Calculated properties

H8 In1 N4 Rb1 (space group P4/n, No. 85) was studied in HSE06@PBE, where its calculated direct band gap equals 4.013 eV.
MoSSe (space group P-6m2) (-2.4% biaxial strain in the (0001) plane, other dimensions held) was studied in HSE06@PBE, where its calculated direct band gap equals 1.833 eV.
hexagonal diamond (C) was studied in HSE06@PBE, where its calculated direct band gap equals 6.290 eV. When C (diamond, Fd-3m) is measured, the smallest direct gap is 7.3 eV.
Ga2TeSe (space group P-6m2) (-1.2% biaxial strain in the (0001) plane) was studied in HSE06, where its calculated direct band gap equals 1.110 eV. When GaTe0.5Se0.5 (alloy, monoclinic, C2/m) is measured, the band gap is 1.8 eV (nanostructure, photoluminescence).
Within r2SCAN, Cd1 Nb2 O7 Zn1 (space group Imma, No. 74) is found to have a calculated direct band gap of 2.627 eV.
zincblende ZnSe (space group F-43m, No. 216) (+1% biaxial strain in the (001) plane, other dimensions held) was studied in PBEsol0, where its calculated direct band gap equals 2.405 eV. Experimentally, unstrained ZnSe (F-43m) has a band gap of 2.8 eV (bulk).
2H delafossite AgAlO2 (+1.5% biaxial strain in the (0001) plane, other dimensions held) was studied in r2SCAN, where its calculated direct band gap equals 3.124 eV.
Within HSE06@PBE, Al1 Li1 P4 Sn2 (space group I-4, No. 82) (at 6 GPa) is found to have a calculated direct band gap of 2.023 eV.
HfZr3O8 (space group Amm2) was studied in GLLB-SC, where its calculated direct band gap equals 7.335 eV.
Within LDA, C5 Si4 Sn1 (space group I-4m2, No. 119) (+3% biaxial strain in the (100) plane) is found to have a calculated direct band gap of 0.967 eV.
B2 Mg1 O6 Zr1 (space group R-3, No. 148) was studied in GW (G0W0 from PBEsol), where its calculated direct band gap equals 6.905 eV.
An atomically thin sheet of Cl1 N1 Zn2 was studied in PBE0@PBE, where its calculated direct band gap equals 2.415 eV.